- orthorhombic RuAl2 in Fddd, [010] axis strained uniaxially by +0.75%: HSE06 lattice constant a 4.687 Å, lattice constant b 8.026 Å, lattice constant c 8.737 Å, density 6.267 g/cm³, mean distance to the nearest neighbour 2.558 Å, shortest distance from Al to its first shell of neighbours 2.558 Å; vs experiment: RuAl2 (Fddd): a = 4.715 Å (on the paper's own axes); unstrained RuAl2 (Fddd): density 6.206 g/cm³ (X-ray)
- orthorhombic Rb5H4Cl in Immm: HSE06 theoretical smallest direct gap 4.225 eV, shear modulus (Hill average) 8.44 GPa, Young's modulus (Hill average) 20.64 GPa, Poisson's ratio (Hill average) 0.223, longitudinal speed of sound in a polycrystal 3.018 km/s, transverse speed of sound in a polycrystal 1.802 km/s
- tetragonal ZrCuGa2 in P4/nmm: HSE06 lowest optical phonon at the zone centre (negative if imaginary) 65.45 cm⁻¹
- tetragonal CoCuGa2 in I-4m2: PET-OMat-S (machine-learned potential) (remark: without LO-TO splitting) top optical phonon 224 cm-1
- trigonal ordered Sr0.5Ca0.5LiP in P-3m1: PBEsol theoretical smallest direct gap 1.354 eV
- monoclinic Ba2SrPbPt2O6 in Cm: HSE06 theoretical band gap 1.85 eV
- tetragonal Mo6IrPt in P4/mmm: optB88-vdW density of states within about 0.2 eV of the Fermi level 0.937 states/eV per atom
- Sn2Ge3 in Imma: LDA density of states within about 0.2 eV of the Fermi level 0.060 states/eV per atom
- tetragonal YRu2GeSi in I4mm, +2% (001) biaxial strain: r2SCAN lattice constant a 4.282 Å, lattice constant c 9.528 Å, density 7.448 g/cm³, mean distance to the nearest neighbour 2.546 Å, shortest distance from Si to its first shell of neighbours 2.370 Å, longest distance from Si to its first shell of neighbours 2.556 Å
- MgS in R3m: r2SCAN elastic constant C33 94.83 GPa, elastic constant C44 19.48 GPa, Poisson's ratio (Hill average) 0.344, longitudinal speed of sound in a polycrystal 6.566 km/s, transverse speed of sound in a polycrystal 3.204 km/s, elastic Debye temperature 379.1 K
- rhombohedral YZr3Al8 in R3m: PBEsol (remark: without LO-TO splitting) top optical phonon 464 cm-1
- orthorhombic HfTi2Ru3Fe3Ge3 in Imm2: PBEsol transverse speed of sound in a polycrystal 3.341 km/s, elastic Debye temperature 470.5 K
- trigonal Cs3F2Br in P-3m1: PBEsol+D3 volume 30.7 Å³/atom
- monoclinic ordered ZrPtSTe1.5Se1.5 in Cm: r²SCAN+D3(BJ) mean distance from Se to its 3 nearest neighbours 2.619 Å, mean distance from Te to its 3 nearest neighbours 2.900 Å
- Mo2Mn3Si in R-3m: PBEsol lowest optical phonon at the zone centre (negative if imaginary) 132.4 cm⁻¹
- Sr4OSe3 in R-3m: MN15 theoretical band gap 4.18 eV
- orthorhombic InSnSb2 in Cmmm, with the lattice vectors of AuSnSb2: r2SCAN theoretical band gap 0.00 eV
- trigonal lithium hexafluoroplumbate in P-31m: SevenNet-l3i5 (machine-learned potential) energy of formation -2.47 eV/atom
- SnWS4 in P2/m: r²SCAN+rVV10 volume 21.2 Å³/atom
- rocksalt barium oxide in Fm-3m, +3% shear deformation between [001] and [110]: PBEsol energy relative to the unstrained cell 1.980 meV/atom, shear stress 1.027 GPa
- triclinic Cu2TeI3Br3 in P1: PBEsol+D3(BJ) (remark: doubtful: this method may have relaxed the cell to another structure than the given one) volume 28.2 Å³/atom
- zincblende cadmium sulphide in F-43m, [001] axis strained uniaxially by +2%: r2SCAN energy relative to the unstrained cell 0.870 meV/atom, uniaxial stress, positive in tension 0.568 GPa
- tetragonal RbMgAgTe2 in I-4m2, uniaxially strained by +1% along [001], zero transverse strain: LDA energy relative to the unstrained cell 0.342 meV/atom, uniaxial stress, positive in tension 0.421 GPa
- NO2 in P-1: LDA lowest optical phonon at the zone centre (negative if imaginary) 96.17 cm⁻¹